Calculations on InGaTeSe (space group P2/m, no. 10) (uniaxial strain ε = -0.8% along [001]) with r²SCAN yield a calculated VBM–CBM gap of 0.0 eV.
With PBE, we obtain for ScGaN2 (space group C2) a cell length a of 5.441 Å, a b-axis length of 9.279 Å, a unit-cell edge length c of 5.440 Å, a ρ of 5.518 g/cm³, a nearest-neighbor distance averaged over all atoms of 2.144 Å and a ∠(a, c) of the conventional cell of 110.3 deg.
Calculations on Sr2TiMnO6 (space group P4/mmm, no. 123) (uniaxial strain ε = -1.2% along [110]) with PET-OMat-S (machine-learned potential) (remark: not the ground state) yield a volume of 12 Å³/atom.
Calculations on Li2ZrN2 (space group P-3m1, no. 164) (uniaxial strain ε = +1.5% along [11-20]) with PBEsol yield a softest optical mode frequency at q = 0 (negative if unstable) of 196.9 cm-1 and a mean clamped-ion dielectric constant of 7.706.
In the lab, SiC (F-43m) shows an electron mass of 0.31 m_e (zincblende). Calculations on 3C-SiC (space group F-43m, no. 216) with MS2 yield an electron effective mass of 0.29 m0.
With PBEsol, we obtain for PdPt3Si4 (space group Amm2, no. 38) (uniaxial strain ε = -1% along [010]) a cell length a of 3.431 Å, a b-axis length of 6.692 Å, a unit-cell edge length c of 9.914 Å, a ρ of 11.73 g/cm³, a nearest-neighbor distance averaged over all atoms of 2.433 Å and a distance from palladium to the closest atom in its first coordination shell of 2.441 Å.
Calculations on InTe (space group I4/mcm, no. 140) (+3% biaxial (001) strain at constant perpendicular cell length) with LDA yield a softest optical mode frequency at q = 0 (negative if unstable) of -49.09 cm-1.
With r2SCAN+SOC, we obtain for Li7BiO6 (space group R3, no. 146) (remark: doubtful) a directional harmonic mean hole mass ⟨1/mh*⟩⁻¹ of 3.429 m0.
Calculations on AgSn2 (space group Fm-3m, no. 225) with PBE yield a DOS within ~0.2 eV of EF of 0.519 states/eV per atom.
Measurements on unstrained WSe2 (P63/mmc) find a volume of 20.15 Å³/atom (diffraction). With PBE+D3(BJ), we obtain for 2H-WSe2 (+1% (0001) biaxial strain) a volume of 20 Å³/atom.
Calculations on TaNbP2 (space group Imm2, no. 44) (-2% (010) biaxial strain) with PBEsol yield a softest optical mode frequency at q = 0 (negative if unstable) of 170.2 cm-1.
Measurements on unstrained RuAl (Pm-3m) find a volume of 13.39 Å³/atom (diffraction). Calculations on CsCl-type RuAl (uniaxial strain ε = -1% along [111]) with PBE yield a volume of 13 Å³/atom.
With PBE, we obtain for AgCu2AuSn2 (space group I4mm, no. 107) a formation energy of 0.0 eV per atom.
With LDA (VWN), we obtain for corundum-type In2O3 (remark: doubtful: it includes the strain energy of another functional's geometry) a ΔE (vs. Ia-3 phase) of 23.58 meV per atom.
With MACE-MPA-0 (machine-learned potential), we obtain for YZr2Ni3Al3 (space group Imm2, no. 44) (+1.2% (001) biaxial strain) a volume of 17 Å³/atom.
With PBE, we obtain for Ni3Al4 (space group C2/m) (+1% uniaxial strain along [010]) a calculated VBM–CBM gap of 0.0 eV.
Experiment gives unstrained SiP2O7 (cubic, Pa-3) a highest zone-centre phonon of 1234 cm⁻¹ (polycrystal, Ag mode, Raman spectroscopy). Calculations on SiP2O7 (space group P6_3/m, no. 176) (+3% (0001) biaxial strain) with PBEsol (remark: without LO-TO splitting) yield a highest optical phonon frequency at Γ of 1253 cm-1.
Calculations on Mn2CoNi (space group Pmmm, no. 47) with PBEsol yield a cell length a of 2.457 Å, a b-axis length of 3.523 Å, a unit-cell edge length c of 4.915 Å, a ρ of 8.879 g/cm³, a nearest-neighbor distance averaged over all atoms of 2.440 Å and a distance from manganese to the closest atom in its first coordination shell of 2.423 Å.
Calculations on a sheet of GeSnS2Se2 (+2.4% biaxial strain in its plane) with HSE06 yield an ionization energy of 6.5 eV.
Calculations on C2Si3 (space group Cm) (-2.4% uniaxial strain along [100]) with PBEsol yield a DOS within ~0.2 eV of EF of 0.125 states/eV per atom, a strain energy per atom of 6.245 meV per atom and a stress along the uniaxial loading direction (positive for tension) of -7.146 GPa.
In experiments on unstrained CoPt (CuAu type, P4/mmm), the saturation moment per atom is 1 μB (0 K, ordered state). With WC, we obtain for CoPt (space group P-6m2) (on the lattice of CoCu) a net magnetization of 1.0 μB per atom.
In experiments on Ag (Fm-3m), the band gap is 0 eV (a metal, no gap). With rSCAN, we obtain for bcc Ag a calculated VBM–CBM gap of 0.0 eV.
Calculations on Ag3BiS3 (space group R3c, no. 161) with r²SCAN yield a calculated VBM–CBM gap of 1.1 eV.
With r²SCAN, we obtain for Co3Pd (space group P-6m2, no. 187) (remark: doubtful: it includes the strain energy of another functional's geometry) a formation energy of 0.1 eV per atom.
Calculations on NaCu2 (space group Fd-3m, no. 227) with optB88-vdW yield a volume of 16 Å³/atom.
Calculations on WGeSiO6 (space group P2, no. 3) with PBE yield a volume of 16 Å³/atom.
With PW91, we obtain for GeGa2Te4 (space group I-4m2, no. 119) (remark: doubtful: it includes the strain energy of another functional's geometry) a formation energy of -0.1 eV per atom.
Calculations on In3Ga2Sb4As (space group R3m, no. 160) with LDA yield a DOS within ~0.2 eV of EF of 0.064 states/eV per atom.
Calculations on MgSn5O6 (space group P4mm) (+1.5% biaxial strain in the (001) plane) with HSE06@PBE yield a calculated VBM–CBM gap of 1.4 eV.
Calculations on WMoSe4 (space group Pmma, no. 51) (+1% (001) biaxial strain) with PBE+D3(BJ) (remark: doubtful) yield a mean clamped-ion dielectric constant of 13.41 and a directionally averaged long-wavelength refractive index of 3.663.
In experiments on Ba2YNbO6 (Fm-3m), the highest zone-centre phonon is 806 cm⁻¹ (powder, Raman). Calculations on cubic double perovskite Ba2YNbO6 with PBE (remark: without LO-TO splitting) yield a highest optical phonon frequency at Γ of 778 cm-1.
With PBEsol0, we obtain for SiGe3 (space group P3m1) (+0.75% biaxial strain in the (0001) plane) a calculated Eg (direct) of 1.499 eV.